Computed values

Within r²SCAN, YCd<sub>4</sub>PO<sub>4</sub> (P4/mmm) is found to have a modulus of rigidity (Hill average) of 40.54 GPa, a polycrystalline Young's modulus (Hill) of 107.2 GPa, an elastic tensor component C<sub>11</sub> of 175.3 GPa, an elastic tensor component C<sub>12</sub> of 96.64 GPa and an elastic tensor component C<sub>13</sub> of 53.63 GPa.

Within MACE-MPA-0 (machine-learned potential), YTaCu<sub>2</sub>Si<sub>4</sub> (P4mm) is found to have a modulus of rigidity (Hill average) of 68.88 GPa, a polycrystalline Young's modulus (Hill) of 175.2 GPa, an elastic tensor component C<sub>11</sub> of 184.2 GPa, an elastic tensor component C<sub>12</sub> of 92.39 GPa, an elastic tensor component C<sub>13</sub> of 99.26 GPa and an elastic tensor component C<sub>33</sub> of 203.8 GPa.

h-tungsten(VI) oxide (P6/mmm) was studied in LDA, where its modulus of rigidity (Hill average) equals 119.9 GPa, its polycrystalline Young's modulus (Hill) equals 298.2 GPa, its ΔE relative to P-421m equals 21.45 meV atom⁻¹, its Hill-averaged Poisson ratio equals 0.243 and its v<sub>L</sub> (polycrystal) equals 7.371 km s⁻¹.

Within SevenNet-0 (machine-learned potential), ordered Ba<sub>0.5</sub>Sr<sub>0.5</sub>PbO<sub>3</sub> (Cmmm) is found to have a modulus of rigidity (Hill average) of 50.03 GPa, a polycrystalline Young's modulus (Hill) of 128.8 GPa, a Hill-averaged Poisson ratio of 0.287, a v<sub>L</sub> (polycrystal) of 4.682 km s⁻¹, a S-wave velocity of the polycrystalline material of 2.561 km s⁻¹ and an elastic Debye temperature θ<sub>D</sub> of 337.4 K.

ordered BiGa<sub>0.5</sub>In<sub>0.5</sub>O<sub>3</sub> (P-6m2) was studied in SevenNet-0+D3(BJ) (machine-learned potential), where its modulus of rigidity (Hill average) equals 37.14 GPa, its polycrystalline Young's modulus (Hill) equals 102.5 GPa, its elastic tensor component C<sub>11</sub> equals 173.4 GPa, its elastic tensor component C<sub>12</sub> equals 126.6 GPa, its elastic tensor component C<sub>13</sub> equals 122.7 GPa and its elastic tensor component C<sub>33</sub> equals 197.5 GPa.

Sr2ZrPbO6 (Fm-3m) was studied in GGA-PBEsol, where its modulus of rigidity (Hill average) equals 68.13 GPa, its polycrystalline Young's modulus (Hill) equals 176.8 GPa, its elastic tensor component C<sub>11</sub> equals 280.7 GPa, its elastic tensor component C<sub>12</sub> equals 77.98 GPa and its elastic tensor component C<sub>44</sub> equals 51.96 GPa.

B2 MnZn (Pm-3m) was studied in SevenNet-0 (machine-learned potential) (remark: not the ground state), where its modulus of rigidity (Hill average) equals 21.12 GPa, its polycrystalline Young's modulus (Hill) equals 57.83 GPa, its elastic tensor component C<sub>11</sub> equals 85.74 GPa, its elastic tensor component C<sub>12</sub> equals 67.29 GPa, its elastic tensor component C<sub>44</sub> equals 36.42 GPa and its Hill-averaged Poisson ratio equals 0.369.

Mg<sub>4</sub>PCl<sub>5</sub> (P-62m) was studied in PET-OMAD-S (machine-learned potential), where its modulus of rigidity (Hill average) equals 11.30 GPa, its polycrystalline Young's modulus (Hill) equals 30.67 GPa, its elastic tensor component C<sub>11</sub> equals 46.40 GPa, its elastic tensor component C<sub>12</sub> equals 39.61 GPa, its elastic tensor component C<sub>13</sub> equals 14.26 GPa and its elastic tensor component C<sub>33</sub> equals 95.47 GPa.

Within PET-OMat-S (machine-learned potential), AuSi<sub>2</sub>Sb<sub>2</sub> (C2/c) (remark: doubtful: it relaxed to a cell whose proportions differ from the given one's by over 8%) is found to have a modulus of rigidity (Hill average) of 19.44 GPa and a polycrystalline Young's modulus (Hill) of 50.62 GPa.

Within PET-OMat-S (machine-learned potential), RbInBr4 (P21/c) is found to have a modulus of rigidity (Hill average) of 6.74 GPa, a polycrystalline Young's modulus (Hill) of 17.17 GPa, a Hill-averaged Poisson ratio of 0.275, a v<sub>L</sub> (polycrystal) of 2.365 km s⁻¹, a S-wave velocity of the polycrystalline material of 1.318 km s⁻¹ and an elastic Debye temperature θ<sub>D</sub> of 131.0 K.

Within GFN1-xTB (tight binding), TiMoS<sub>3</sub>Se (P3m1) (remark: doubtful: it relaxed to a cell whose proportions differ from the given one's by over 8%) is found to have a modulus of rigidity (Hill average) of 16.75 GPa, a polycrystalline Young's modulus (Hill) of 45.35 GPa, an elastic tensor component C<sub>11</sub> of 124.3 GPa, an elastic tensor component C<sub>12</sub> of 45.17 GPa and an elastic tensor component C<sub>13</sub> of 17.04 GPa.

wurtzite gallium phosphide was studied in GFN1-xTB (tight binding), where its modulus of rigidity (Hill average) equals 38.92 GPa, its polycrystalline Young's modulus (Hill) equals 98.32 GPa, its elastic tensor component C<sub>11</sub> equals 125.7 GPa, its elastic tensor component C<sub>12</sub> equals 46.45 GPa, its elastic tensor component C<sub>13</sub> equals 32.84 GPa and its elastic tensor component C<sub>33</sub> equals 146.6 GPa. In the lab, GaP (F-43m) shows a shear modulus of 55.3 GPa (isotropic average of measured elastic constants) and a Young's modulus of 142 GPa.

cubic magnesium silicide was studied in GGA-PBE, where its modulus of rigidity (Hill average) equals 45.61 GPa, its polycrystalline Young's modulus (Hill) equals 106.9 GPa, its elastic tensor component C<sub>11</sub> equals 116.5 GPa, its elastic tensor component C<sub>12</sub> equals 23.29 GPa and its elastic tensor component C<sub>44</sub> equals 44.95 GPa. In experiments on it, the shear modulus is 47.6 GPa (single crystal, isotropic average of measured single-crystal elastic constants), the Young's modulus is 110 GPa (resonant ultrasound), the C11 is 121 GPa, the C12 is 22 GPa and the C44 is 46.4 GPa.

tetragonal W3NbGeSi7 (I4mm) was studied in PET-OMAD-S (machine-learned potential), where its modulus of rigidity (Hill average) equals 152.6 GPa, its polycrystalline Young's modulus (Hill) equals 364.2 GPa, its elastic tensor component C<sub>11</sub> equals 418.8 GPa, its elastic tensor component C<sub>12</sub> equals 55.83 GPa, its elastic tensor component C<sub>13</sub> equals 95.82 GPa and its elastic tensor component C<sub>33</sub> equals 458.1 GPa.

Within LDA, beta-GaSe (P63/mmc) is found to have a modulus of rigidity (Hill average) of 18.53 GPa, a polycrystalline Young's modulus (Hill) of 46.61 GPa, an elastic tensor component C<sub>11</sub> of 102.5 GPa, an elastic tensor component C<sub>12</sub> of 27.28 GPa and an elastic tensor component C<sub>13</sub> of 10.48 GPa.

Within r2SCAN+D3(BJ), HgI2-type zinc chloride is found to have a modulus of rigidity (Hill average) of 11.09 GPa, a polycrystalline Young's modulus (Hill) of 28.42 GPa, an elastic tensor component C<sub>11</sub> of 64.97 GPa, an elastic tensor component C<sub>12</sub> of 2.83 GPa and an elastic tensor component C<sub>13</sub> of 14.44 GPa.

Zr<sub>2</sub>PtNiSi<sub>4</sub> (Pm) was studied in SevenNet-l3i5 (machine-learned potential), where its modulus of rigidity (Hill average) equals 41.21 GPa, its polycrystalline Young's modulus (Hill) equals 110.1 GPa, its Hill-averaged Poisson ratio equals 0.336, its v<sub>L</sub> (polycrystal) equals 4.944 km s⁻¹, its S-wave velocity of the polycrystalline material equals 2.456 km s⁻¹ and its elastic Debye temperature θ<sub>D</sub> equals 321.2 K.

Within GGA-PBE, MgMnO<sub>2</sub> (P3m1) (remark: not the ground state) is found to have a modulus of rigidity (Hill average) of 34.10 GPa, a polycrystalline Young's modulus (Hill) of 93.17 GPa, an elastic tensor component C<sub>11</sub> of 162.3 GPa, an elastic tensor component C<sub>12</sub> of 94.26 GPa, an elastic tensor component C<sub>13</sub> of 91.56 GPa and an elastic tensor component C<sub>33</sub> of 163.2 GPa.

Zn3SSeTe (P3m1) was studied in SevenNet-0 (machine-learned potential), where its modulus of rigidity (Hill average) equals 18.67 GPa, its polycrystalline Young's modulus (Hill) equals 50.44 GPa, its elastic tensor component C<sub>11</sub> equals 84.20 GPa, its elastic tensor component C<sub>12</sub> equals 44.42 GPa, its elastic tensor component C<sub>13</sub> equals 38.21 GPa and its elastic tensor component C<sub>33</sub> equals 97.00 GPa.

IrNi<sub>3</sub>Si<sub>4</sub> (Cc) was studied in PET-OMat-S (machine-learned potential), where its modulus of rigidity (Hill average) equals 69.10 GPa, its polycrystalline Young's modulus (Hill) equals 183.3 GPa, its Hill-averaged Poisson ratio equals 0.327, its v<sub>L</sub> (polycrystal) equals 5.868 km s⁻¹, its S-wave velocity of the polycrystalline material equals 2.978 km s⁻¹ and its elastic Debye temperature θ<sub>D</sub> equals 424.8 K.

LiFeS<sub>2</sub>O<sub>8</sub> (C2/m) was studied in SevenNet-l3i5 (machine-learned potential), where its modulus of rigidity (Hill average) equals 22.80 GPa and its polycrystalline Young's modulus (Hill) equals 54.54 GPa.

Within MACE-MPA-0 (machine-learned potential), TiAg3 (Pm-3m) is found to have a modulus of rigidity (Hill average) of 19.97 GPa, a polycrystalline Young's modulus (Hill) of 55.57 GPa, an elastic tensor component C<sub>11</sub> of 95.18 GPa, an elastic tensor component C<sub>12</sub> of 79.87 GPa, an elastic tensor component C<sub>44</sub> of 37.12 GPa and a Hill-averaged Poisson ratio of 0.391.

zinc-blende gallium antimonide was studied in GGA-PBEsol, where its modulus of rigidity (Hill average) equals 30.22 GPa, its polycrystalline Young's modulus (Hill) equals 75.21 GPa, its elastic tensor component C<sub>11</sub> equals 77.33 GPa, its elastic tensor component C<sub>12</sub> equals 34.81 GPa, its elastic tensor component C<sub>44</sub> equals 38.26 GPa and its Hill-averaged Poisson ratio equals 0.244. Experimentally, it has a shear modulus of 34.2 GPa (isotropic average of measured elastic constants), a Young's modulus of 76 GPa (sphalerite), a C11 of 88.4 GPa (at 298 K, from ultrasonic wave velocities), a C12 of 40.33 GPa (298 K, ultrasonic wave velocities), a C44 of 44.8 GPa (302 K, ultrasonic pulse-echo) and a Poisson's ratio of 0.3 (sphalerite).

AgAlSSe (Cc) was studied in PET-OMat-S (machine-learned potential), where its modulus of rigidity (Hill average) equals 18.37 GPa, its polycrystalline Young's modulus (Hill) equals 49.75 GPa, its Hill-averaged Poisson ratio equals 0.354, its v<sub>L</sub> (polycrystal) equals 4.313 km s⁻¹, its S-wave velocity of the polycrystalline material equals 2.050 km s⁻¹ and its elastic Debye temperature θ<sub>D</sub> equals 240.2 K.